{"compound": "lanthanum ruthenium aluminum oxide (La₂RuAlO₆)", "space_group": "Fm3̄m", "method": "DFT-LDA", "lattice parameter a [Å]": 7.628, "density ρ [g/cm^3]": 7.511, "average nearest-neighbor distance ⟨dNN⟩ [Å]": 2.027}
{"compound": "strontium cerium copper oxide (SrCeCuO₄)", "space_group": "I4mm", "system": "under an applied pressure of 5 GPa", "method": "DFT (PBE)", "lattice parameter a [Å]": 3.729, "lattice parameter c [Å]": 12.90, "density ρ [g/cm^3]": 6.579, "average nearest-neighbor distance ⟨dNN⟩ [Å]": 2.065, "distance from oxygen to the closest atom in its first coordination shell [Å]": 1.869, "maximum first-shell bond length around oxygen [Å]": 2.372}
{"compound": "lanthanum scandium tantalum oxide (LaScTa₂O₈)", "space_group": "Cm", "system": "(001)-plane biaxial strain: +1%", "method": "DFT (PBEsol)", "lattice parameter a [Å]": 15.10, "length of lattice vector b [Å]": 3.935, "lattice parameter c [Å]": 5.466, "density ρ [g/cm^3]": 6.910, "average nearest-neighbor distance ⟨dNN⟩ [Å]": 1.986, "distance from lanthanum to the closest atom in its first coordination shell [Å]": 2.404}
{"compound": "C₈NbSi₇", "space_group": "P3m1", "method": "DFT (PBEsol)", "lattice parameter a [Å]": 3.103, "lattice parameter c [Å]": 20.70, "density ρ [g/cm^3]": 3.710, "average nearest-neighbor distance ⟨dNN⟩ [Å]": 1.901}
{"compound": "titanium ruthenium telluride (TiRuTe)", "space_group": "F4̄3m", "system": "(111)-plane biaxial strain: +1.5%", "method": "r2SCAN meta-GGA", "lattice parameter a [Å]": 6.138, "density ρ [g/cm^3]": 7.949, "average nearest-neighbor distance ⟨dNN⟩ [Å]": 2.613, "distance from ruthenium to the closest atom in its first coordination shell [Å]": 2.598, "maximum first-shell bond length around ruthenium [Å]": 2.677, "relative change in the (111) interplanar spacing [%]": -1.466}
{"compound": "V-Al compound V₂Al₅", "space_group": "P4/mbm", "method": "DFT (PBEsol)", "lattice parameter a [Å]": 8.960, "lattice parameter c [Å]": 2.696, "density ρ [g/cm^3]": 3.634, "average nearest-neighbor distance ⟨dNN⟩ [Å]": 2.665, "distance from aluminum to the closest atom in its first coordination shell [Å]": 2.643, "maximum first-shell bond length around aluminum [Å]": 2.927}
{"compound": "yttrium holmium nitride (YHo₃N₄)", "space_group": "Pm3̄m", "method": "DFT (PBEsol)", "lattice parameter a [Å]": 4.819, "density ρ [g/cm^3]": 9.492, "average nearest-neighbor distance ⟨dNN⟩ [Å]": 2.410}
{"compound": "K-Mg-Ni-Au compound K₄Mg₂Ni₆Au", "space_group": "R3̄m", "method": "DFT (PBE)", "lattice parameter a [Å]": 5.333, "lattice parameter c [Å]": 34.37}
{"compound": "chromium oxide (Cr₂O₃)", "space_group": "R3̄c", "method": "DFT (PBEsol)", "lattice parameter a [Å]": 4.853, "lattice parameter c [Å]": 13.75, "density ρ [g/cm^3]": 5.399, "average nearest-neighbor distance ⟨dNN⟩ [Å]": 1.942, "experimental value": "a = 4.961, c = 13.599 Å, density = 5.21 g/cm³ (specific gravity)"}
{"compound": "CuAu-ordered GaP₀.₅As₀.₅", "space_group": "P4̄m2", "system": "(001)-plane biaxial strain: +0.5%", "method": "DFT (PBE)", "lattice parameter a [Å]": 3.997, "lattice parameter c [Å]": 5.600, "density ρ [g/cm^3]": 4.554, "average nearest-neighbor distance ⟨dNN⟩ [Å]": 2.426, "distance from phosphorus to the closest atom in its first coordination shell [Å]": 2.411, "maximum first-shell bond length around phosphorus [Å]": 2.411}
{"compound": "Sc4AlN5", "space_group": "R-3m", "system": "-2.4% biaxial strain in the (0001) plane", "method": "DFT (PBE)", "lattice parameter a [Å]": 3.062, "lattice parameter c [Å]": 38.62, "density ρ [g/cm^3]": 4.398, "average nearest-neighbor distance ⟨dNN⟩ [Å]": 2.177, "distance from aluminum to the closest atom in its first coordination shell [Å]": 2.101, "maximum first-shell bond length around aluminum [Å]": 2.101}
{"compound": "lead oxide (PbO)", "system": "freestanding sheet, +2% uniaxial strain along the shortest lattice vector", "method": "DFT (PBEsol)", "lattice parameter a [Å]": 4.811, "length of lattice vector b [Å]": 5.445, "average nearest-neighbor distance ⟨dNN⟩ [Å]": 2.225, "out-of-plane distance between the outermost atoms [Å]": 2.699, "distance from oxygen to the closest atom in its first coordination shell [Å]": 2.225, "maximum first-shell bond length around oxygen [Å]": 2.496}
{"compound": "copper tin oxide (CuSnO₂)", "space_group": "P4mm", "method": "PBE+D3(BJ)", "lattice parameter a [Å]": 3.858, "lattice parameter c [Å]": 4.044, "density ρ [g/cm^3]": 5.909, "average nearest-neighbor distance ⟨dNN⟩ [Å]": 2.035, "distance from tin to the closest atom in its first coordination shell [Å]": 2.261, "maximum first-shell bond length around tin [Å]": 2.261}
{"compound": "ordered Ga₀.₁₂₅Al₀.₈₇₅", "space_group": "R3̄m", "method": "DFT-LDA", "lattice parameter a [Å]": 2.811, "lattice parameter c [Å]": 55.81, "density ρ [g/cm^3]": 3.373, "average nearest-neighbor distance ⟨dNN⟩ [Å]": 2.811}
{"compound": "titanium iridium nickel silicide (Ti₂IrNiSi₂)", "space_group": "P2₁/m", "system": "uniaxial strain ε = +1.5% along [001]", "method": "DFT (PBE)", "lattice parameter a [Å]": 6.213, "length of lattice vector b [Å]": 3.731, "lattice parameter c [Å]": 7.270, "density ρ [g/cm^3]": 7.938, "average nearest-neighbor distance ⟨dNN⟩ [Å]": 2.441, "distance from silicon to the closest atom in its first coordination shell [Å]": 2.310}
{"compound": "Ge₂Sb₂Se₂Te₃", "space_group": "Cm", "system": "uniaxial strain ε = +1% along [100]", "method": "r2SCAN meta-GGA", "lattice parameter a [Å]": 13.65, "length of lattice vector b [Å]": 5.910, "lattice parameter c [Å]": 9.686, "density ρ [g/cm^3]": 5.582, "average nearest-neighbor distance ⟨dNN⟩ [Å]": 2.712, "distance from antimony to the closest atom in its first coordination shell [Å]": 2.711}
{"compound": "Ni-Cu-Al compound NiCuAl₂", "space_group": "P2/m", "system": "(001)-plane biaxial strain: -1%", "method": "DFT (PBEsol)", "lattice parameter a [Å]": 4.246, "length of lattice vector b [Å]": 2.683, "lattice parameter c [Å]": 4.708, "density ρ [g/cm^3]": 5.856, "average nearest-neighbor distance ⟨dNN⟩ [Å]": 2.511, "distance from copper to the closest atom in its first coordination shell [Å]": 2.511}
{"compound": "tantalum niobium nitride (Ta₂NbN₃)", "space_group": "Pmc2₁", "system": "(100)-plane biaxial strain: +1.5%", "method": "DFT (PBE)", "lattice parameter a [Å]": 2.904, "length of lattice vector b [Å]": 9.198, "lattice parameter c [Å]": 5.314, "density ρ [g/cm^3]": 11.63, "average nearest-neighbor distance ⟨dNN⟩ [Å]": 2.105, "distance from nitrogen to the closest atom in its first coordination shell [Å]": 2.054}
{"compound": "sodium titanium oxide (NaTi₂O₃)", "space_group": "P3̄m1", "system": "uniaxial strain ε = -2.4% along [112̄0]", "method": "DFT (PBE)", "lattice parameter a [Å]": 3.060, "lattice parameter c [Å]": 7.845, "density ρ [g/cm^3]": 4.427, "average nearest-neighbor distance ⟨dNN⟩ [Å]": 2.135, "distance from titanium to the closest atom in its first coordination shell [Å]": 2.085, "maximum first-shell bond length around titanium [Å]": 2.112}
{"compound": "Fe-Co-Pt compound FeCo₂Pt", "space_group": "P2/m", "method": "DFT (PBEsol)", "lattice parameter a [Å]": 4.413, "length of lattice vector b [Å]": 2.611, "lattice parameter c [Å]": 4.448, "density ρ [g/cm^3]": 12.64, "average nearest-neighbor distance ⟨dNN⟩ [Å]": 2.564, "conventional-cell β [°]": 109.1}
{"compound": "CaH4CdO4", "system": "sheet", "method": "DFT (PBE)", "lattice parameter a [Å]": 3.606, "length of lattice vector b [Å]": 6.197, "out-of-plane distance between the outermost atoms [Å]": 4.200}
{"compound": "yttrium tantalum oxide (YTaO₄)", "space_group": "P4̄m2", "system": "under an applied pressure of 12 GPa", "method": "DFT (PBE)", "lattice parameter a [Å]": 3.530, "lattice parameter c [Å]": 5.266, "density ρ [g/cm^3]": 8.450, "average nearest-neighbor distance ⟨dNN⟩ [Å]": 2.093, "distance from tantalum to the closest atom in its first coordination shell [Å]": 2.022, "maximum first-shell bond length around tantalum [Å]": 2.022, "experimental value": "YTaO4 (phase not stated) at ambient pressure: density = 7.5 g/cm³ (Nb-activated phosphor)"}
{"compound": "cesium thallium vanadium oxide (Cs₂TlVO₄)", "space_group": "P2₁/m", "method": "PBE+U", "lattice parameter a [Å]": 7.802, "length of lattice vector b [Å]": 6.321, "lattice parameter c [Å]": 8.361, "conventional-cell β [°]": 109.9}
{"compound": "PPbSe₃", "space_group": "P2₁/c", "method": "DFT (PBEsol)", "lattice parameter a [Å]": 6.941, "length of lattice vector b [Å]": 7.609, "lattice parameter c [Å]": 11.67, "density ρ [g/cm^3]": 6.222, "average nearest-neighbor distance ⟨dNN⟩ [Å]": 2.380, "conventional-cell β [°]": 124.6, "experimental value": "a = 6.91, b = 7.66, c = 11.819 Å (on the paper's own axes), density = 6.13 g/cm³ (monoclinic, X-ray)"}